[r2SCAN] LaLuO3 in P3m1, +1.6% biaxial strain in the (11-20) plane, other dimensions held: computed smallest direct gap = 4.832 eV; vs measured: unstrained LaLuO3 (perovskite, Pnma): optical gap 5.6 eV
[PBEsol] orthorhombic CuCo3Zr8 in C222: density of states within about 0.4 eV of the Fermi level = 1.212 states/eV per atom
[GW (G₀W₀@HSE06)] tetragonal GaHgCdCuTe4 in I-4: computed smallest direct gap = 1.083 eV
[PBEsol] rhombohedral FeGaZn3O6 in R3m: density = 5.816 g/cm³, mean distance to the nearest neighbour = 1.940 Å, lattice constant a = 3.166 Å, lattice constant c = 41.21 Å, mean distance from the Ga site to its 6 nearest neighbours = 2.064 Å
[PBEsol+D3(BJ)] hexagonal Al2InC in P63/mmc, at 2 GPa: density of states within about 0.2 eV of the Fermi level = 0.134 states/eV per atom
[PBEsol] hexagonal InMn2N in P63/mmc (remark: not the ground state): bulk modulus = 146 GPa
[LDA] tetragonal InFe2Zr in P4/mmm: elastic constant C12 = 123.9 GPa, elastic constant C13 = 143.4 GPa, elastic constant C33 = 238.9 GPa, elastic constant C44 = 90.94 GPa, largest spin moment on one atom = 0.545 μB, magnetocrystalline anisotropy (positive for an easy axis) = -0.018 meV/atom
[PBEsol+SOC] fct PtCo, +4.5% biaxial strain in the (001) plane: density of states within about 0.2 eV of the Fermi level = 1.345 states/eV per atom, largest spin moment on one atom = 1.864 μB, largest orbital moment on one atom, in size = 0.092 μB; vs measured: PtCo (P4/mmm): ordered moment 1.7 μB (for Co, on a powder)
[rev-vdW-DF2] PdO2F2 in P-1, +1.6% biaxial strain in the (100) plane (remark: doubtful): hole mass (harmonic mean over directions) = 3.260 m_e
[rVV10] C6H8In2O4 in P-1: density = 2.871 g/cm³, mean distance to the nearest neighbour = 1.184 Å, lattice constant a = 5.219 Å, lattice constant b = 5.408 Å, lattice constant c = 8.193 Å, mean distance from the In site to its 3 nearest neighbours = 2.127 Å
[r2SCAN+D3(BJ)] C4Se6 in P21/c (remark: doubtful: it relaxed to a cell whose proportions differ from the given one's by over 8%): hole mass (harmonic mean over directions) = 1.928 m_e
[MACE-MPA-0 (machine-learned potential)] LaLuSbBi in R3m: volume = 32.5 Å³ per atom
[PBEsol] PbHgZn2Se4 in P3m1: volume = 27.3 Å³ per atom
[GAM] hexagonal SnInTa4C2 in P-6m2: formation energy = -0.14 eV per atom
[rSCAN] Rb3NbTe4 in I-43m (remark: doubtful: it includes the strain energy of another functional's geometry): formation energy = -0.96 eV per atom
[r2SCAN] monoclinic TaMo2WO8 in P2/m, +1.12% shear strain between [100] and [001]: density of states within about 0.4 eV of the Fermi level = 0.423 states/eV per atom, energy relative to the unstrained cell = 1.370 meV/atom, shear stress = 3.508 GPa